First-principles data

Crystal  Symmetry  System  Method  Remark  Result  measured
Sc2AlCo3  R-3m  -  DFT-PBEsol  -  electronic DOS in a window of about ±0.2 eV centered on the Fermi energy 1.203 states/eV per atom; Voigt–Reuss–Hill shear modulus 58.38 GPa; Young's modulus (Voigt–Reuss–Hill average) 155.1 GPa; C11 253.6 GPa; C12 88.19 GPa; C13 109.4 GPa  -
TlAlPo2  #140  -  rSCAN  -  atomic volume 34.1 Å³/atom  -
CrNi6Sb  #123  -  DFT-r2SCAN  doubtful: the cells may be in different spin or electronic states, so their differences needn't come from the stated change  total magnetic moment per atom 0.36 μB/atom  -
Au2PbGa2  P63/mmc  -  r2SCAN+rVV10  -  atomic volume 21.2 Å³/atom  -
C28H14O6  #14  pressurized to 8 GPa  r2SCANh  -  calculated smallest direct gap 0.903 eV  -
TiCu2Ga  #225  -  DFT-r2SCAN  -  electronic DOS in a window of about ±0.2 eV centered on the Fermi energy 0.389 states/eV per atom; mean carrier speed at the Fermi energy 5.395 10⁵ m/s; Voigt–Reuss–Hill shear modulus 51.83 GPa; Young's modulus (Voigt–Reuss–Hill average) 139.4 GPa; C11 175.2 GPa; C12 137.0 GPa  -
LiScPb2O6  #146  using the LiTiPb2O6 cell parameters  AM05  -  calculated smallest direct gap 1.198 eV  -
Zr4AlIn  #51  -  PET-OMat-S (machine-learned potential)  -  energy relative to the P-6m2 ordering -1.267 meV atom⁻¹  -
LiTaO2  #160  -  SevenNet-l3i5 (machine-learned potential)  -  incompressibility 185 GPa  -
D024 TiPt3  -  +2% (0001) biaxial strain, out-of-plane dimension fixed  DFT-PBEsol  -  strain energy 20.74 meV atom⁻¹; mean biaxial stress (tension positive) 10.97 GPa  -
PbGe2C  #156  using the SnGe2C cell parameters  mBEEF  -  electronic DOS in a window of about ±0.2 eV centered on the Fermi energy 0.272 states/eV per atom  -
CdHg3S2Te2  #160  +2% [1-100] uniaxial strain, lateral dimensions fixed  MS-PBEl  -  calculated bandgap 0.00 eV  -
Pd3WSSe4  P3m1  -  HSE12s  -  electronic DOS in a window of about ±0.2 eV centered on the Fermi energy 0.331 states/eV per atom  -
WCrPd6  #25  -  PET-OMat-S (machine-learned potential)  -  Voigt–Reuss–Hill shear modulus 70.41 GPa; Young's modulus (Voigt–Reuss–Hill average) 186.8 GPa; highest phonon frequency at q = 0 for the cell used in the calculation 224.9 cm⁻¹; polycrystalline Poisson's ratio ν (Hill average) 0.326; longitudinal acoustic velocity (polycrystalline average) 4.716 km/s; vt (polycrystal) 2.396 km/s  -
Sc3Zn4Si4  #71  -3.6% [010] uniaxial strain  DFT-r2SCAN  -  calculated bandgap 0.00 eV  -
Mg2ZrRh4Ge  #123  -  DFT-r2SCAN  -  a-axis length 4.321 Å; cell parameter along the c axis 6.414 Å; density ρ 8.654 g/cm3; average nearest-neighbor distance 2.664 Å  -
Sr2Si3O8  #12  -  DFT-PBEsol  -  atomic volume 11.3 Å³/atom  -
In4AlP4Sb  #44  -  GAM  -  calculated smallest direct gap 0.351 eV  -
V2MoZrN4  #187  -  vdW-DF3-opt1  -  electronic DOS in a window of about ±0.2 eV centered on the Fermi energy 0.599 states/eV per atom  -
InBiS2  #166  -  MACE-MPA-0 (machine-learned potential)  -  C44 10.34 GPa; polycrystalline Poisson's ratio ν (Hill average) 0.364  -
Hf2Ga2C  #166  -  DFT-r2SCAN  -  lowest q = 0 optical phonon frequency ν_opt (minus sign if imaginary) 76.30 cm⁻¹  -
AgAlP2SeS5  #1  -  PET-MAD-S 1.6+D3(BJ) (machine-learned potential)  -  Voigt–Reuss–Hill shear modulus 18.58 GPa; Young's modulus (Voigt–Reuss–Hill average) 47.18 GPa; polycrystalline Poisson's ratio ν (Hill average) 0.270  -
SnGe2SiO8  #65  -  DFT-r2SCAN  -  atomic volume 9.6 Å³/atom  -
V5TaSiC3  #156  -  PET-OMat-S (machine-learned potential)  without LO-TO splitting  highest phonon wavenumber at q = 0 (without LO–TO splitting) 688 cm⁻¹  -
C7H4BrNS  #4  -  r2SCAN+D3(BJ)-ATM  -  electron effective mass m* 2.44 m₀  -
InGaAlSb3  #8  +1.5% [001] uniaxial strain  DFT-PBEsol  -  lowest q = 0 optical phonon frequency ν_opt (minus sign if imaginary) 44.59 cm⁻¹  -
Ta4Nb3W  #123  -  DFT-PBEsol  -  ΔEf -0.02 eV atom⁻¹  -
h-boron nitride  #194  +1% [1-100] uniaxial strain  non-SCC DFTB+LJ (tight binding)  -  calculated smallest direct gap 3.391 eV  BN (hexagonal (h-BN), P63/mmc): smallest direct gap = 6.45 eV (film, doped, 300 K, photocurrent excitation spectroscopy)
VTi2Si3C6  #156  pressurized to 6 GPa  rSCAN  -  electronic DOS in a window of about ±0.4 eV centered on the Fermi energy 0.272 states/eV per atom  -
SrZnBiH  #156  -  DFT-PBEsol  -  direction-averaged hole mass mh (harmonic mean) 0.073 m₀  -
BaHg2  Imma  -  DFT-r2SCAN  -  electronic DOS in a window of about ±0.4 eV centered on the Fermi energy 0.711 states/eV per atom; Voigt–Reuss–Hill shear modulus 7.99 GPa; Young's modulus (Voigt–Reuss–Hill average) 21.31 GPa; polycrystalline Poisson's ratio ν (Hill average) 0.333; longitudinal acoustic velocity (polycrystalline average) 1.837 km/s; vt (polycrystal) 0.919 km/s  -
Ru3CoPtNi  #99  -  SevenNet-l3i5 (machine-learned potential)  without LO-TO splitting  highest phonon wavenumber at q = 0 (without LO–TO splitting) 253 cm⁻¹  -